Calculated properties

the lead indium tantalum oxide Pb₂InTaO₆ in P4/mmm was studied in vdW-DF-cx (remark: doubtful), where its electron effective mass equals 0.46 m_e.
Within PBEsol, ordered TiSi₀.₆₂₅Ge₀.₃₇₅ in P2/m (+3% uniaxial strain along [001]) is found to have a computed energy band gap of 0.0 eV.
the magnesium cadmium zinc oxide MgCdZnO₃ in Imm2 (+3% uniaxial strain along [100], other dimensions held) was studied in PBE (remark: doubtful), where its average ε_∞ equals 5.159 and its directionally averaged long-wavelength refractive index equals 2.271.
Pt3Cd3Ga2 in Pmm2 (+1.6% uniaxial strain along [001]) was studied in WC, where its density of electronic states g(E) within roughly 0.2 eV on either side of the Fermi level equals 0.335 states/eV per atom.
Within BLYP, ordered Mg₀.₅Zn₀.₅O in P3m1 (remark: without LO-TO splitting) is found to have a maximum zone-center phonon frequency (no LO-TO splitting) of 509 cm-1.
ordered Ga₀.₅Al₀.₅N in P3m1 was studied in LDA, where its computed lowest direct bandgap equals 2.897 eV.
ordered Mg₀.₅Cd₀.₅Te in P4/mmm (-0.5% uniaxial strain along [001]) was studied in PET-OMAD-S (machine-learned potential), where its V/N equals 26 Å³ per atom.
Within PBEsol, the gallium oxide Ga₂O₃ in P3₁21 (remark: without LO-TO splitting) is found to have a maximum zone-center phonon frequency (no LO-TO splitting) of 799 cm-1. As measured, Ga2O3 (C2/m) has a highest zone-centre phonon of 767 cm⁻¹ (at room temperature, by Raman scattering, on a single crystal).
the strontium niobium ruthenium oxide Sr₂NbRuO₆ in I4/m was studied in optB86b-vdW, where its computed energy band gap equals 0.0 eV.
NiMo in P4/mmm (on the lattice of NiCu) was studied in rSCAN, where its density of electronic states g(E) within roughly 0.2 eV on either side of the Fermi level equals 0.839 states/eV per atom, its average electron speed at the Fermi level equals 4.921 10⁵ m/s and its maximum atom-resolved spin moment equals 0.000 μ_B.
B2 YZn (-2% biaxial strain in the (111) plane) was studied in PBE, where its density of electronic states g(E) within roughly 0.2 eV on either side of the Fermi level equals 1.135 states/eV per atom, its average electron speed at the Fermi level equals 2.951 10⁵ m/s, its strain energy equals 7.861 meV/atom and its avg. in-plane stress (+ = tension) equals -2.785 GPa.
Within HSE06@PBE, an isolated sheet of Al₅InTe₃Se₃ (+4% biaxial strain in its plane) (remark: doubtful) is found to have a valence band maximum below the vacuum level of 5.6 eV.
CaPtGa in Pnma (-2% uniaxial strain along [100]) was studied in PET-OMat-S (machine-learned potential), where its V/N equals 20 Å³ per atom. In the lab, unstrained CaPtGa (Pnma) shows a volume of 20.14 Å³/atom (diffraction).
Within LDA, C15 ZrV₂ (+2.4% biaxial strain in the (001) plane, other dimensions held) is found to have a density of electronic states g(E) within roughly 0.2 eV on either side of the Fermi level of 1.912 states/eV per atom, a strain energy of 17.86 meV/atom and an avg. in-plane stress (+ = tension) of 7.226 GPa.
the rubidium vanadium chromium oxide RbVCrO₆ in Imma (at 4 GPa) was studied in LDA, where its hole effective mass m_h* harmonically averaged over directions equals 0.839 m_e.
SiC in Pmma was studied in r²SCAN+D4, where its density of electronic states g(E) within roughly 0.2 eV on either side of the Fermi level equals 0.187 states/eV per atom and its average electron speed at the Fermi level equals 8.592 10⁵ m/s.
Hg₂Sb₂Te₅ in P3̄m1 (P-3m1 order with 29% unlike pairs) was studied in r2SCAN, where its density of electronic states g(E) within roughly 0.4 eV on either side of the Fermi level equals 0.270 states/eV per atom.
Within r2SCAN, Ni6ZnO8 in P-1 is found to have a net magnetic moment μ of 0.1 μB per atom.
An isolated sheet of GeBi₂STe₃ (+4.5% uniaxial strain in its plane, at right angles to a shortest lattice vector) was studied in PBE, where its strain energy equals 10.10 meV/atom and its in-plane uniaxial stress (+ tensile, − compressive) equals 3.075 N/m.
Within PBEsol, ordered Li₂InSb₀.₅As₀.₅ in P4/mmm (remark: doubtful) is found to have a density of electronic states g(E) within roughly 0.2 eV on either side of the Fermi level of 0.243 states/eV per atom.
rock-salt CdTe in Fm-3m was studied in PBE, where its V/N equals 28 Å³ per atom. Experiment gives CdTe (F-43m) a volume of 34.01 Å³/atom (diffraction).
Within rev-vdW-DF2, cubic diamond (C) is found to have a polycrystalline P-wave velocity of 17.92 km/s, a transverse elastic wave velocity in the polycrystal of 12.14 km/s and a Debye temperature from elastic wave velocities of 2209 K. In the lab, C (Fd-3m) shows a longitudinal speed of sound of 18000 m/s, or 18 km/s (diamond), a transverse speed of sound of 12300 m/s (diamond) and a Debye temperature of 1860 K (diamond).
Within PBEsol, FeCo2Ni4Zn in Pmm2 is found to have a net magnetic moment μ of 1.0 μB per atom.
Within optB86b-vdW, Na₄MnSiF₁₂ in R3̄m is found to have a maximum atom-resolved spin moment of 2.696 μ_B.
CaMgNH in I4₁md was studied in r2SCAN, where its E − E(I4̄m2 ordering) equals -20.59 meV/atom.
Within PBEsol, ordered PbZr₀.₅Ti₀.₅O₃ in P4mm (-3% biaxial strain in the (001) plane) is found to have an electron effective mass of 0.84 m_e.
Within PBE+D3(BJ), ordered ReSSe₀.₅Te₀.₅ in P3m1 is found to have a net magnetic moment μ of 0.1 μB per atom.
Within HSE06, SrSbSe₂F in P4/nmm (+1.2% biaxial strain in the (001) plane) (remark: doubtful: the step to a band edge, which was taken from another method's bands, may not hold here) is found to have a computed lowest direct bandgap of 0.170 eV.
Be₅Hf intermetallic in P6/mmm was studied in r2SCAN, where its density of electronic states g(E) within roughly 0.2 eV on either side of the Fermi level equals 0.212 states/eV per atom.
Within PBEsol, RuSi2 in Fm-3m (on the lattice of CoSi2) is found to have a density of electronic states g(E) within roughly 0.2 eV on either side of the Fermi level of 0.590 states/eV per atom, an average electron speed at the Fermi level of 6.494 10⁵ m/s, a single-crystal elastic constant C11 of 342.8 GPa, a single-crystal elastic constant C12 of 376.8 GPa and a single-crystal elastic constant C44 of -41.09 GPa.
ordered ZnGa₀.₅Al₁.₅O₄ in R3̄m (on the lattice of Zn2InAl3O8) was studied in HSE06, where its computed lowest direct bandgap equals 4.896 eV.
NaNF₆ in Fm3̄m was studied in PBE0@PBE, where its computed lowest direct bandgap equals 5.162 eV.